We ran DFT-HSE06 on ordered GeSe0.8Te0.2 (C2/m, #12) (at 0.5 GPa) and found that its calculated smallest direct gap is 0.305 eV.

We ran revTPSS on ordered GeS0.2Se0.4Te0.4 (Cm, #8) and found that its calculated smallest direct gap is 0.333 eV.

When WZ aluminum arsenide (keeping the GaAs lattice) is calculated with DFT-HSE06, the calculated smallest direct gap is 2.590 eV. In the lab, unstrained AlAs (F-43m) shows a smallest direct gap of 3.1 eV.

We ran GW (G0W0 from PBE) on rock-salt zinc oxide (biaxial ε∥ = +1.5%, (001) plane) and found that its calculated smallest direct gap is 2.769 eV. Measurements on unstrained ZnO (P63mc) find a band gap of 3.2 eV (bulk).

We ran DFT-r2SCAN on iridium triantimonide (IrSb3) (Im-3, #204) and found that its calculated smallest direct gap is 0.358 eV.

We ran DFT-HSE06 on TlNaI2 (P4/mmm) (on the lattice of TlInI2) and found that its calculated smallest direct gap is 3.281 eV.

We ran PBE0 on PtSe8Sn2Zr (C2/m, #12) (shear strain of +3% between the [001] and [010] directions) and found that its calculated smallest direct gap is 1.401 eV.

When ordered InCl0.5I0.5 (Amm2, #38) (biaxial ε∥ = +3.6%, (001) plane) is calculated with GW (G0W0 from PBE), the calculated smallest direct gap is 2.205 eV.

When ordered In0.5Ga0.5S (P6_3mc, #186) is calculated with HSE06@PBE, the calculated smallest direct gap is 1.765 eV.

We ran GW (G0W0 from PBE) on thallium chloride (TlCl) (F-43m, #216) and found that its calculated smallest direct gap is 5.314 eV. In the lab, TlCl (Pm-3m) shows a smallest direct gap of 3.42 eV.

We ran DFT-r2SCAN on AlB5N6 (Cm, #8) (at 16 GPa) and found that its calculated smallest direct gap is 6.271 eV.

When SrPbSn2O6 (P4/mmm) (on the lattice of SrPbRu2O6) is calculated with DFT (LDA), the calculated smallest direct gap is 3.775 eV.

We ran DFT-PBEsol on In7AlP7As (Pm) (+1.5% biaxial strain in the (001) plane, other dimensions held) and found that its calculated smallest direct gap is 0.458 eV.

When hexagonal GaTe (P63/mmc) is calculated with PBE0@PBE, the calculated smallest direct gap is 1.766 eV. Experiment gives GaTe (P63/mmc) a smallest direct gap of 1.45 eV (film, optical transmission).

When AlN4Y3 (R-3m, #166) is calculated with DFT-HSE06, the calculated smallest direct gap is 2.185 eV.

When TiGe (F-43m) (on the lattice of SnGe) is calculated with DFT-HSE06, the calculated smallest direct gap is 0.889 eV.